Simulation summary

Q: What does HSE06+D3 give for Bi₂OS₂ (P4/nmm, #129) (external pressure of 4 GPa)?
A: The calculated electronic band gap is 1.18 eV.
Experimentally, Bi2OS2 (P4/nmm) has an optical gap of 0.99 eV (from a Tauc plot that assumes a direct transition, at an unstated temperature, by diffuse reflectance, on a powder).